DFT results

When a rhombohedral Al₃GaBAs₅(112̄0) slab (space group R3m, rhombohedral) (slab thickness = 5.8 Å) is calculated with PBEsol, the specific surface energy is 0.66 J m⁻².

When tetragonal Sn₃GaRh₄La₂ (space group P4̄m2, tetragonal) is calculated with HSE06, the density of states within about 0.4 eV of the Fermi energy is 0.539 states/eV per atom.

When monoclinic V₂Zn₂MgO₈ (space group C2/m, monoclinic) is calculated with HSE06, the modulus of rigidity (Hill average) is 56.68 GPa, the isotropic Young's modulus in the Voigt–Reuss–Hill (VRH) scheme is 148.0 GPa, the excess enthalpy over a mechanical mixture of R3̄m Mg₃V₂O₈ and R3̄m Zn₃V₂O₈ is -1.646 meV atom⁻¹, the Poisson's ratio from the Hill-averaged bulk and shear moduli is 0.306, the longitudinal wave velocity of the polycrystalline aggregate is 6.758 km s⁻¹ and the transverse wave speed cT in a polycrystalline solid is 3.575 km s⁻¹.

We ran r2SCAN+D3(BJ) on tetragonal InAgGeS₄ (space group I4̄, tetragonal) and found that its calculated maximum gap around the Fermi energy is 1.999 eV and its calculated E_gap (HOMO-LUMO) is 1.999 eV.

When DyOCl (space group P4/nmm) is calculated with HSE06, the magnetic moment per atom is 1.67 Bohr magnetons per atom. Measurements on it find a saturation moment per atom of 3.067 μB (tetragonal PbFCl-type, single crystal, in a saturating field, along a, 2 K, magnetometry).

We ran PET-OMat-S (machine-learned potential) on a neutral Cr vacancy in Cr3GaHfSe8 (space group R3m) (26-atom cell, from the pure elements) and found that its formation energy E_f is 2.74 eV.

We ran BLYP on hexagonal PdIr₂W (space group P6̄m2, hexagonal) (+0.75% biaxial strain in the (0001) plane) and found that its density of states within about 0.4 eV of the Fermi energy is 0.736 states/eV per atom.

We ran HISS on a tetragonal SnAg₈(001) slab (space group I4/mmm, tetragonal) (slab thickness = 8.1 Å) (remark: doubtful) and found that its WF is 4.33 eV.